DFT results

- orthorhombic AgAlC4P2N2 [No. 35]: DFT (PBEsol) enthalpy of formation 0.73 eV per atom
- monoclinic Lu2Hf2O7 (lutetium hafnate) [No. 12]: HSE06 hybrid DFT D_calc 7.843 g/cm3, ⟨d_NN⟩ 2.004 Å, lattice parameter a 6.793 Å, cell parameter along the b axis 9.386 Å, lattice constant c 5.526 Å, interaxial angle β in the conventional cell 100.2 ° [measured: Lu2Hf2O7 (defect-fluorite, Fm-3m): density = 9.95 g/cm³]
- La2Sc2Sn2N [I4/mmm]: PET-MAD-S 1.6 (machine-learned potential) enthalpy of formation -1.27 eV per atom
- chalcopyrite CuBSe2 [No. 122], ε_biax = +1.5% in the (001) plane, all other strains zero: HSE12 calculated bandgap 2.73 eV
- tetragonal Rb2MgCl4 [No. 139]: LDA+U ε_∞ (isotropic average) 2.663, isotropically averaged refractive index n(λ → ∞) 1.632, double refraction (n_e − n_o) -0.013
- MgCd4S2Te3 [R3m]: HSE06 hybrid DFT V/N 30.8 Å^3/atom
- triclinic Sc3CuO6 [No. 2], (010) in-plane biaxial strain of -1.5%: MACE-MPA-0 (machine-learned potential) V/N 11.0 Å^3/atom
- LiAgPtSn [F-43m], on the lattice of LiMgPtSn: DFT (PBEsol) electronic DOS in a window of about ±0.2 eV centered on the Fermi energy 0.316 states/eV per atom, Fermi-surface average of v_F 10.29 10⁵ m/s
- orthorhombic TiRu2RhAl2 [No. 65]: r2SCAN meta-GGA lattice parameter a 4.272 Å, cell parameter along the b axis 12.60 Å, lattice constant c 3.040 Å, D_calc 8.255 g/cm3, ⟨d_NN⟩ 2.589 Å
- FeB-type manganese monoboride [No. 62]: optB88-vdW electronic DOS in a window of about ±0.2 eV centered on the Fermi energy 0.579 states/eV per atom, spin polarization around the Fermi energy 34.31 %, largest on-site spin moment 1.898 μB
- Ga2NSb [Pmc21], +2.4% uniaxial strain along [100], other dimensions held: DFT (PBEsol) lowest zone-centre optic mode frequency (negative when imaginary) 39.86 cm^-1
- rhombohedral InGa6P7 [No. 160], (0001) in-plane biaxial strain of -1%: HSE06 hybrid DFT lattice parameter a 3.867 Å, lattice constant c 67.48 Å, D_calc 4.276 g/cm3, ⟨d_NN⟩ 2.371 Å, shortest In–neighbor distance in the first coordination shell 2.461 Å, longest In bond length in the first coordination shell 2.542 Å
- ZnP2 [P63/mmc]: BEEF-vdW calculated bandgap 0.00 eV [measured: ZnP2 (P41212): band gap = 2.21 eV (optical spectra)]
- Ba2AgAuAs2 [P-6m2]: DFT (PBEsol) enthalpy of formation -0.88 eV per atom
- trigonal Sn2SiGe3 [No. 156]: DFT (PBEsol) electronic DOS in a window of about ±0.2 eV centered on the Fermi energy 0.063 states/eV per atom, Hill shear modulus 35.06 GPa, Hill-averaged Young's modulus 87.81 GPa, elastic stiffness coefficient c11 107.9 GPa, elastic stiffness coefficient c12 36.74 GPa, elastic stiffness coefficient c13 30.31 GPa
- rhombohedral Cd2Zn3Se3Te2 [No. 160], (11-20) in-plane biaxial strain of -0.5%: DFT (PBEsol) V/N 26.7 Å^3/atom
- LaRhGe3 [I4mm]: DFT (PBEsol) V/N 19.4 Å^3/atom
- Hf3TiC2N2 [P4mm]: MACE-MPA-0 (machine-learned potential) enthalpy of formation -1.42 eV per atom
- tetragonal TiSi (titanium monosilicide) [No. 123], cell parameters taken from TiAl: PBEsol+SOC (remark: doubtful) Fermi-surface average of v_F 4.278 10⁵ m/s
- Au2B2STe2Se [C2]: HSE06 hybrid DFT calculated bandgap 1.34 eV
- NaAgIn2S4 [I-4]: DFT (PBEsol) enthalpy of formation -0.65 eV per atom
- VSiSb [P4/nmm], on the lattice of NbSiSb: r2SCAN meta-GGA (remark: doubtful) phonon resistivity ρ_ph perpendicular to c at T = 300 K 33.09 μΩ·cm, phonon contribution to the c-axis resistivity at 300 K 60.70 μΩ·cm, λ_ep 0.087, 300 K electron mean free path 15.39 nm
- SnPtS2TeSe [C2/m]: rVV10 V/N 24.6 Å^3/atom
- trigonal Y3SbBi2 [No. 164]: MACE-MPA-0 (machine-learned potential) elastic stiffness coefficient c44 43.40 GPa, Poisson's ratio (Voigt–Reuss–Hill average) 0.255, v_L (polycrystal) 3.657 km/s, v_t (polycrystal) 2.097 km/s, Θ_D (elastic) 220.0 K